Computed values

1. NaYZn$_{6}$P$_{5}$ [I4mm, #107]: DFT (PBE) density of states within about 0.4 eV of the Fermi level 0.224 states/eV per atom
2. HfNb$_{5}$CN$_{5}$ [P3m1, #156], under 4 GPa pressure: TPSS density of states within about 0.4 eV of the Fermi level 0.399 states/eV per atom
3. MnFeNi$_{2}$ [Pmmm, #47]: DFT (PBE) density of states within about 0.4 eV of the Fermi level 0.827 states/eV per atom, largest spin moment on one atom 3.271 μB
4. Ti3V2Si3 [P63/mcm], +3% biaxial strain in the (10-10) plane, other dimensions held: DFT (r2SCAN) density of states within about 0.4 eV of the Fermi level 0.654 states/eV per atom, energy relative to the unstrained cell 28.52 meV/atom, mean in-plane stress, positive in tension 10.28 GPa
5. Ta5TiC6 [C2/m], -1.5% biaxial strain in the (001) plane: DFT (PBEsol) density of states within about 0.4 eV of the Fermi level 0.309 states/eV per atom, energy relative to the unstrained cell 10.23 meV/atom, mean in-plane stress, positive in tension -10.20 GPa
6. Ba$_{4}$Bi$_{3}$ [I$\bar{4}$3d, #220]: PW91 (remark: doubtful) density of states within about 0.4 eV of the Fermi level 0.609 states/eV per atom
7. Cu$_{2}$CoAl [P$\bar{3}$m1, #164], -0.75% uniaxial strain parallel to [0001]: DFT (PBE) density of states within about 0.4 eV of the Fermi level 0.691 states/eV per atom, largest spin moment on one atom 1.703 μB, energy relative to the unstrained cell 0.546 meV/atom, uniaxial stress, positive in tension -1.694 GPa
8. CuSnO$_{2}$ [Pm, #6]: DFT-LDA density of states within about 0.4 eV of the Fermi level 0.354 states/eV per atom
9. HfZr$_{2}$Ti$_{3}$N$_{6}$ [Cm, #8], (001) biaxial strain, ε = +3%: DFT (PBEsol) density of states within about 0.4 eV of the Fermi level 0.396 states/eV per atom, energy relative to the unstrained cell 32.79 meV/atom, mean in-plane stress, positive in tension 15.81 GPa
10. Pt$_{2}$CdSe$_{3}$ [P$\bar{3}$m1, #164]: DFT (PBEsol) density of states within about 0.4 eV of the Fermi level 0.162 states/eV per atom
11. Pb$_{3}$Cd$_{3}$STe$_{5}$ [Pmmm, #47]: DFT (PBE) density of states within about 0.4 eV of the Fermi level 0.185 states/eV per atom
12. RuCo$_{3}$NiSi$_{10}$ [Cm, #8]: DFT-LDA density of states within about 0.4 eV of the Fermi level 0.355 states/eV per atom
13. BaCuF$_{4}$ [Cmc2$_{1}$, #36], +1% uniaxial strain parallel to [100]: DFT (PBE) density of states within about 0.4 eV of the Fermi level 0.329 states/eV per atom
14. TiMn2 [P63/mmc], -1.5% biaxial strain in the (0001) plane: DFT-LDA density of states within about 0.4 eV of the Fermi level 1.296 states/eV per atom, energy relative to the unstrained cell 5.711 meV/atom, mean in-plane stress, positive in tension -5.858 GPa
15. Au [Fm$\bar{3}$m, #225]: DFT (PBE) density of states within about 0.4 eV of the Fermi level 0.282 states/eV per atom, highest zone-centre vibration of the computed cell 134.7 cm⁻¹
16. Mn2HgS3 [Imm2], no spin: DFT-LDA density of states within about 0.4 eV of the Fermi level 0.819 states/eV per atom
17. WTiC [Pna2$_{1}$, #33], (001) biaxial strain, ε = +1.5%: DFT (PBEsol) density of states within about 0.4 eV of the Fermi level 0.458 states/eV per atom
18. C14 NbMn$_{2}$, ferromagnetic: DFT (r2SCAN) density of states within about 0.4 eV of the Fermi level 0.854 states/eV per atom, spin polarisation near the Fermi level 32.83 %, largest spin moment on one atom 2.201 μB
19. NiCr$_{2}$O$_{4}$ [Fd$\bar{3}$m, #227], -2.25% uniaxial strain parallel to [001]: BLYP density of states within about 0.4 eV of the Fermi level 0.476 states/eV per atom, spin polarisation near the Fermi level 98.21 %, largest spin moment on one atom 2.629 μB [expt.: unstrained NiCr2O4 (Fddd): ordered moment 1.83 μB (for Ni, 2 K, neutron powder diffraction)]
20. NiAuAg6In4 [Cm]: DFT-LDA density of states within about 0.4 eV of the Fermi level 0.339 states/eV per atom
21. LaRu$_{3}$GeSi [P$\bar{6}$c2, #188]: DFT (PBEsol) density of states within about 0.4 eV of the Fermi level 0.804 states/eV per atom
22. mu-phase Ta$_{7}$Fe$_{6}$, spin-unpolarized: DFT (PBEsol) density of states within about 0.4 eV of the Fermi level 1.412 states/eV per atom
23. Ba$_{2}$FeNbO$_{6}$ [P4/mmm, #123], P4/mmm ordering, 33% unlike pairs: PBE+U density of states within about 0.4 eV of the Fermi level 0.043 states/eV per atom, spin polarisation near the Fermi level 34.57 %, largest spin moment on one atom 4.292 μB
24. CuRh$_{2}$P$_{2}$I$_{2}$ [F$\bar{4}$3m, #216]: DFT-LDA (remark: doubtful) density of states within about 0.4 eV of the Fermi level 0.551 states/eV per atom